DFT results

PET-MAD-S 1.6 (machine-learned potential) gives LiCaYF6 (space group P3) a wavenumber of the lowest-lying optical phonon at the Brillouin zone centre (negative if imaginary) of 150.1 cm^-1.
DFT (PBEsol) gives Cs2NaFeCl6 double perovskite (space group Fm-3m) (+0.75% shear strain between [001] and [110]) (remark: without LO-TO splitting) a highest-frequency Γ mode without LO–TO splitting of 285 cm^-1. When unstrained Cs2NaFeCl6 (Fm-3m) is measured, the highest zone-centre phonon is 299.7 cm⁻¹ (single crystal, 110 K, polarised Raman scattering).
BLYP predicts that NbMoN (space group P4/nmm) (+2% biaxial strain in the (001) plane) has a mean atomic volume of 13.4 Å3/atom.
r2SCAN meta-GGA gives LiNbOsPb (space group F-43m) (on the lattice of LiNbOsSn) a wavenumber of the lowest-lying optical phonon at the Brillouin zone centre (negative if imaginary) of 161.2 cm^-1, an average electronic part of the relative permittivity of 23.86, an isotropically averaged refractive index n(λ → ∞) of 4.885 and a ne − no of 0.000.